{"formula": "marcasite-type RuP₂", "case": "-1.5% equibiaxial strain in (100)", "xc": "DFT-PBEsol", "lowest optical phonon at the zone centre (negative if imaginary) [cm⁻¹]": 189.8}
{"formula": "monoclinic GeCO₄", "sg": "C2", "xc": "DFT-PBE", "formation energy [eV per atom]": -1.31}
{"formula": "cubic AlCu", "sg": "Pm3̄m", "xc": "LAK", "volume [Å³ per atom]": 13.3, "experiment": "AlCu (C2/m): volume = 14.03 Å³/atom (diffraction)"}
{"formula": "rhombohedral GaP", "sg": "R3̄m", "xc": "revPBE+D3(BJ)", "electron effective mass [electron masses]": 0.28, "experiment": "GaP (F-43m): electron mass = 0.25 m_e (n-type, cyclotron mass, B along [100], pulsed-field cyclotron resonance)"}
{"formula": "orthorhombic AlCu₂Sb", "sg": "Pmn2₁", "xc": "MACE-MPA-0 (machine-learned potential)", "remark": "without LO-TO splitting", "highest zone-center phonon [cm⁻¹]": 264}
{"formula": "trigonal MoTi₃S₇Se", "sg": "P3m1", "case": "[112̄0] axis strained uniaxially by +2.4%", "xc": "PBE+D3(BJ)", "energy relative to the unstrained cell [meV/atom]": 4.210, "uniaxial stress, positive in tension [GPa]": 3.177}
{"formula": "tetragonal Pd₆PtCo₇", "sg": "P4/mmm", "case": "at 16 GPa", "xc": "DFT-PBEsol", "change in volume [%]": -6.198}
{"formula": "rhombohedral SnIn₃Au₂", "sg": "R3m", "xc": "PW91", "density of states within about 0.2 eV of the Fermi level [states/eV per atom]": 0.357}